Simulation summary

| compound | symmetry | system | method | remark | formation energy [eV atom⁻¹] | experimental value |
|---|---|---|---|---|---|---|
| trigonal ScLa | P-3m1 | - | PET-OMAD-S (machine-learned potential) | - | 0.05 | - |
| monoclinic TaNbAsN | Pc | - | optB88-vdW | - | -0.68 | - |
| trigonal Nb2VC3 | P-3m1 | - | HSE | - | -0.61 | - |
| tetragonal Pt5Cu4 | I4/mmm | - | r2SCAN+rVV10+SOC | - | -0.10 | - |
| rhombohedral VNbC2 | R-3m | - | r2SCAN-L | - | -0.57 | - |
| orthorhombic Sc4Nb3Se | Cmmm | - | MACE-MPA-0 (machine-learned potential) | - | 0.17 | - |
| hexagonal La2O3 | P-3m1 | - | AM05 | - | -3.45 | formation enthalpy -1792 kJ/mol (powder, 298.15 K, assessed combustion and solution calorimetry) |
| cubic Mg7ZnSn4 | P-43m | - | DFT-LDA | - | -0.16 | - |
| cubic TiAgCo4 | F-43m | - | DFT-LDA | doubtful: it includes the strain energy of another functional's geometry | -0.04 | - |
| cubic CsNbF3 | Pm-3m | - | PBEsol+D3(BJ)-ATM | - | -2.12 | - |
| orthorhombic ZrTi3N4 | Pmmm | - | r²SCAN | - | -1.90 | - |
| tetragonal ZrInSi2 | P4/mmm | - | DFT-LDA | - | -0.15 | - |
| rhombohedral silver hexafluoroantimonate | R-3 | - | SevenNet-l3i5 (machine-learned potential) | - | -2.10 | - |
| tetragonal PdCuPO | P4/nmm | - | WC | doubtful: it includes the strain energy of another functional's geometry | -0.31 | - |
| orthorhombic AlPd2Ga | Cmcm | - | HSE | - | -0.89 | - |
| tetragonal BaSrF4 | P4/mmm | 1/1 superlattice | GGA-PBEsol | - | -3.93 | - |
| trigonal In4Ga2Sb3As3 | P3m1 | - | PET-OMAD-S (machine-learned potential) | - | -0.12 | - |
| orthorhombic GaAl3As4 | Pmm2 | - | GGA-PBEsol | - | -0.40 | - |
| trigonal Zn5HgS2Te4 | P3m1 | - | HSE | - | -0.59 | - |
| tetragonal ZrZnGa2 | P4/mmm | - | AM05 | - | -0.55 | - |
| monoclinic PtAl5 | C2/m | - | HSE | doubtful: it includes the strain energy of another functional's geometry | -0.37 | - |
| orthorhombic Cu2CdTiS2Se2 | Fmm2 | - | r²SCAN | - | -0.79 | - |
| orthorhombic Sr2PdGe | Amm2 | - | r²SCAN | - | -0.68 | - |
| cubic YRhTe | F-43m | - | SCAN+rVV10 | - | -1.27 | - |